Computed values

Cd3ZnS3Te (#156), Au on the Zn site, 1 out of 4 by rev-vdW-DF2 (remark: doubtful) → calculated widest band gap in the vicinity of the Fermi level 0.369 eV
Sn3GeS4Se4 (#10), P on the S site (next to 3 Sn), 1 out of 8 by HSE06+D3(BJ) → calculated widest band gap in the vicinity of the Fermi level 0.403 eV, calculated E_gap (HOMO-LUMO) 0.000 eV
stibnite Sb2S3 by HSE → calculated widest band gap in the vicinity of the Fermi level 1.828 eV, calculated E_gap (HOMO-LUMO) 1.828 eV; vs experimental value: band gap 1.73 eV (orthorhombic layered stibnite, single crystal, UV-visible absorption)
InGaSSe (#12) by LDA → calculated widest band gap in the vicinity of the Fermi level 0.887 eV, calculated E_gap (HOMO-LUMO) 0.887 eV
InGa3P2As2 (#160) by TASK → calculated widest band gap in the vicinity of the Fermi level 1.181 eV, calculated E_gap (HOMO-LUMO) 1.181 eV
ZnGaAsS (#160) by HSE → calculated widest band gap in the vicinity of the Fermi level 1.924 eV, calculated E_gap (HOMO-LUMO) 1.924 eV
ordered ZrS0.4Se1.6 (#12), neutral Se vacancy (site 4 of 4), simulation box of 30 atoms by PBEsol0 (remark: doubtful: the moment doesn't fit the electron count, so bands are partly filled on this k-mesh) → calculated widest band gap in the vicinity of the Fermi level 0.638 eV, calculated E_gap (HOMO-LUMO) 0.000 eV, net spin magnetic moment per cell 0.500 μ_B, maximum atom-resolved spin moment 0.316 μ_B
Cu2ZnIn2S5 (P1), Hg substituting for In (site 1 of 2), 1 in 8 by HSE → calculated widest band gap in the vicinity of the Fermi level 1.124 eV, calculated E_gap (HOMO-LUMO) 0.000 eV
hexagonal YGaO3 (#185), Rh on the Ga site, 1 out of 6 by HSE → calculated widest band gap in the vicinity of the Fermi level 2.453 eV, calculated E_gap (HOMO-LUMO) 2.453 eV, net spin magnetic moment per cell 2 μ_B, maximum atom-resolved spin moment 1.304 μ_B
thortveitite (Sc2Si2O7), Cr on the Si site, 1 out of 8 by r²SCAN → calculated widest band gap in the vicinity of the Fermi level 2.033 eV, calculated E_gap (HOMO-LUMO) 2.033 eV
open-framework Si (Si24) (Cmcm), Mo substituting for Si (site 3 of 3), 1 in 36 by HSE → calculated widest band gap in the vicinity of the Fermi level 0.797 eV, calculated E_gap (HOMO-LUMO) 0.797 eV, net spin magnetic moment per cell 2 μ_B, maximum atom-resolved spin moment 1.739 μ_B; vs experimental value: undoped Si (open-framework Si24, Cmcm): band gap 1.3 eV (quasidirect)
In3Al3P4Sb2 (#1), neutral P vacancy (site 3 of 4), simulation box of 48 atoms by r²SCAN → calculated widest band gap in the vicinity of the Fermi level 0.226 eV, calculated E_gap (HOMO-LUMO) 0.000 eV
lithium niobite (LiNbO2) by HISS → calculated widest band gap in the vicinity of the Fermi level 3.120 eV, calculated E_gap (HOMO-LUMO) 2.748 eV
KTaO3 (Pm-3m), Ru substituting for Ta, 1 in 8 by HSE → calculated widest band gap in the vicinity of the Fermi level 1.998 eV, calculated E_gap (HOMO-LUMO) 1.998 eV, net spin magnetic moment per cell 3 μ_B, maximum atom-resolved spin moment 1.779 μ_B; vs experimental value: undoped KTaO3 (Pm-3m): band gap 3.5 eV (powder, diffuse reflectance)
Zn3In2Se6 (#146), Pb on the In site (site 2 of 2), 1 out of 6 by HSE → calculated widest band gap in the vicinity of the Fermi level 0.696 eV, calculated E_gap (HOMO-LUMO) 0.317 eV, net spin magnetic moment per cell 1 μ_B, maximum atom-resolved spin moment 0.137 μ_B
HgZn5Se2Te4 (#143), neutral Zn vacancy (next to 1 Se and 3 Te), simulation box of 36 atoms by r²SCAN → calculated widest band gap in the vicinity of the Fermi level 1.029 eV, calculated E_gap (HOMO-LUMO) 0.000 eV